First-principles data

Sc$_2$Cl$_3$ [Pbam, No. 55] | HSE06 | calculated energy band gap: 1.15 eV
cubic Rb3Sb [Fm-3m] | r2SCAN | mean atomic volume: 43.2 Å3/atom
FeZrI$_3$Cl$_3$ [R3, No. 146] | r2SCAN+rVV10 | density: 4.16 g/cm³ | cohesive energy E$_c$: 3.65 eV/atom
Zr$_3$NbCo$_2$ [Fmm2, No. 42] | PBE | density: 7.66 g/cm³ | formation energy with respect to competing phases: 20 meV atom⁻¹ | cohesive energy E$_c$: 6.16 eV/atom | electronic DOS g(E$_F$): 1.18 per eV per atom
SrRu$_2$O$_6$ [P$\bar{3}$1m, No. 162], transition: Néel | r2SCAN linear response, Monte Carlo | T_N (linear response): 357 K; vs measured: Néel temperature = 565 K (by neutron diffraction and magnetisation, on a powder)
Cs$_{12}$Ag$_2$S$_5$ [Imm2, No. 44] | PBE | mean atomic volume: 53.4 Å3/atom
EuMoO$_4$Cl [P$\bar{1}$, No. 2] | the Hubbard-I limit (on PBEsol, with multiplets scaled to measurement) | charge transfer energy Δ$_{CT}$ from the occupied bands to the 4f shell: 3.0 eV | Hubbard-I lanthanide valency: 3
BaAgSi [Immm, No. 71] | r2SCAN | mean atomic volume: 28.1 Å3/atom
BiSbTeSe$_2$ [R3m, No. 160] | r2SCAN+D4 | density: 6.77 g/cm³ | formation energy with respect to competing phases: 48 meV atom⁻¹
Sr$_3$Fe$_2$O$_7$ [Cmcm, No. 63] | r2SCAN | density: 5.48 g/cm³ | formation energy with respect to competing phases: 0 meV atom⁻¹ | cohesive energy E$_c$: 5.31 eV/atom | electronic DOS g(E$_F$): 0.08 per eV per atom
EuCo$_2$P$_2$ [I4/mmm, No. 139] | r2SCAN | bulk modulus: 90 GPa
PbS [P6$_3$/mmc, No. 194] | r2SCAN+rVV10 | total magnetic moment per atom: 0.00 μB/atom